DFT results

At the PBE0-1/3 level, tetragonal Ga$_2$Al$_4$P$_3$Sb$_3$ (P$\bar{4}$m2, No. 115) (P$\bar{4}$m2 ordered phase, 44% dissimilar pairs) shows a calculated smallest direct gap of 2.261 eV.

At the DFT (LDA) level, BiTaO4 (I41/amd) shows a calculated smallest direct gap of 3.299 eV. When BiTaO4 (P-1) is measured, the band gap is 3.06 eV (powder, UV-vis diffuse reflectance).

According to DFT-HSE06, K3AlF6 (Fm-3m) (+1% biaxial strain in the (001) plane) has a calculated smallest direct gap of 8.450 eV, an energy relative to the unstrained cell of 0.695 meV/atom and a mean in-plane stress, positive in tension of 0.990 GPa.

At the HSE06+D3 level, triclinic C$_6$H$_{10}$N$_4$O (P$\bar{1}$, No. 2) (at 1 GPa) shows a calculated smallest direct gap of 5.128 eV.

At the SCAN0 level, tetragonal Rb$_2$CaMgSb$_2$ (P$\bar{4}$m2, No. 115) (uniaxial strain ε = -1% along [001]) shows a calculated smallest direct gap of 2.725 eV, an energy relative to the unstrained cell of 0.342 meV/atom and a uniaxial stress, positive in tension of -0.264 GPa.

At the DFT-HSE06 level, pyrite PtN$_2$ (uniaxial strain ε = +0.5% along [001]) shows a calculated smallest direct gap of 2.862 eV, an energy relative to the unstrained cell of 0.585 meV/atom and a uniaxial stress, positive in tension of 4.087 GPa.

At the DFT-r2SCAN level, Lu8O8H7F (R3m) shows a calculated smallest direct gap of 3.487 eV.

According to DFT-r2SCAN, monoclinic ordered AlTa$_{0.75}$Nb$_{0.25}$O$_4$ (C2, No. 5) has a calculated smallest direct gap of 3.730 eV.

According to r2SCAN+rVV10, monoclinic ZnHg$_2$S$_2$Se (C2, No. 5) has a calculated smallest direct gap of 1.301 eV.

At the DFT-HSE06 level, Cs2MgSnSe4 (I-42m) shows a calculated smallest direct gap of 2.930 eV and a hole mass (harmonic mean over directions) of 0.719 m_e.

According to DFT-HSE06, orthorhombic ordered In$_{0.5}$Al$_{0.5}$P$_{0.25}$As$_{0.75}$ (Cmm2, No. 35) (+1.5% (001) biaxial strain) has a calculated smallest direct gap of 1.638 eV, an energy relative to the unstrained cell of 3.496 meV/atom and a mean in-plane stress, positive in tension of 1.490 GPa.

According to HSE12s, orthorhombic C$_3$H$_7$NO$_2$Se (P2$_1$2$_1$2$_1$, No. 19) has a calculated smallest direct gap of 5.656 eV.

At the DFT-HSE06 level, monoclinic InSiGe$_2$C$_3$N (Pm, No. 6) (at the lattice parameters of GaSiGe$_2$C$_3$N) shows a calculated smallest direct gap of 3.836 eV and a hole mass (harmonic mean over directions) of 0.560 m_e.

At the DFT-HSE06 level, orthorhombic ordered Ba$_{0.5}$Ca$_{0.5}$Mg$_2$Bi$_2$ (Cmme, No. 67) (at the lattice parameters of BaCaMg$_4$Sb$_4$) shows a calculated smallest direct gap of 0.422 eV.

At the rVV10 level, trigonal CaH$_2$Se$_2$ (P$\bar{3}$m1, No. 164) (at the lattice parameters of CaH$_2$S$_2$) shows a calculated smallest direct gap of 2.642 eV.

According to DFT-HSE06, wurtzstannite Cu$_2$HgGeS$_4$ has a calculated smallest direct gap of 1.295 eV. Experiment gives Cu2HgGeS4 (Pmn21) a band gap of 1.6 eV (high-temperature orthorhombic).

At the v2-sregTM level, orthorhombic SiSe$_2$ (C222$_1$, No. 20) shows a calculated smallest direct gap of 2.195 eV.

At the evGW0@PBEsol level, monoclinic ZrGeSi$_2$O$_8$ (Pm, No. 6) shows a calculated smallest direct gap of 3.868 eV.

At the DFT (LDA) level, hexagonal CaSe (P6$_3$/mmc, No. 194) shows a calculated smallest direct gap of 1.709 eV. In the lab, CaSe (Fm-3m) shows a smallest direct gap of 4.9 eV (at an unstated temperature).

According to DFT-r2SCAN, Ba2In2O5 (Ima2) (+2% uniaxial strain along [010], other dimensions held) has a calculated smallest direct gap of 1.359 eV. Experimentally, Ba2In2O5 (Ima2) has an optical gap of 2.94 eV (at an unstated temperature, by diffuse reflectance spectroscopy, on a polycrystal).

According to DFT-HSE06, CaSc2O4 (Pnma) (+1.5% uniaxial strain along [010]) has a calculated smallest direct gap of 5.216 eV.

At the DFT-HSE06 level, tetragonal Ta$_4$Ru$_2$NiPdSn$_4$ (I$\bar{4}$, No. 82) shows a calculated smallest direct gap of 1.226 eV.

At the DD-r2SCANH level, trigonal CsCdCoH$_6$ (P312, No. 149) (at 9 GPa) shows a calculated smallest direct gap of 4.868 eV.

At the DFT-HSE06 level, triclinic BaSc$_2$Te$_4$O$_{12}$ (P$\bar{1}$, No. 2) shows a calculated smallest direct gap of 4.956 eV.

According to DFT-HSE06, rhombohedral ordered Cd$_{0.25}$Zn$_{0.75}$O (R$\bar{3}$m, No. 166) (+1% (0001) biaxial strain) has a calculated smallest direct gap of 1.932 eV and a median energy of the optical transitions of 8.932 eV. As measured, Cd0.25Zn0.75O (alloy, P63mc) has a band gap of 2.46 eV (film, near-band-edge luminescence).

At the DFT-r2SCAN level, monoclinic ordered Rb$_{0.5}$Li$_{0.5}$HBrCl (C2, No. 5) (uniaxial strain ε = +1.2% along [010]) shows a calculated smallest direct gap of 5.212 eV.

At the DFT-HSE06 level, monoclinic Pb$_2$CdSnSe$_2$S$_2$ (Pm, No. 6) ((100)-plane biaxial strain: +1.6%, cell clamped out of plane) shows a calculated smallest direct gap of 0.463 eV.

At the DSH level, rhombohedral KRhSe$_2$ (R$\bar{3}$m, No. 166) shows a calculated smallest direct gap of 2.236 eV.

According to evGW@r2SCAN, orthorhombic Cu$_2$SiS$_2$Te (Imm2, No. 44) has a calculated smallest direct gap of 1.603 eV.

According to DFT-HSE06, rhombohedral Pb$_3$SeO$_6$ (R$\bar{3}$, No. 148) has a calculated smallest direct gap of 3.220 eV and a hole mass (harmonic mean over directions) of 0.908 m_e.

At the DSH level, orthorhombic S (Cmcm, No. 63) shows a calculated smallest direct gap of 2.351 eV and a median energy of the optical transitions of 4.661 eV.

According to DFT (LDA), InAl3As3P (Amm2) (+4.5% shear strain between [100] and [001]) has a calculated smallest direct gap of 0.984 eV.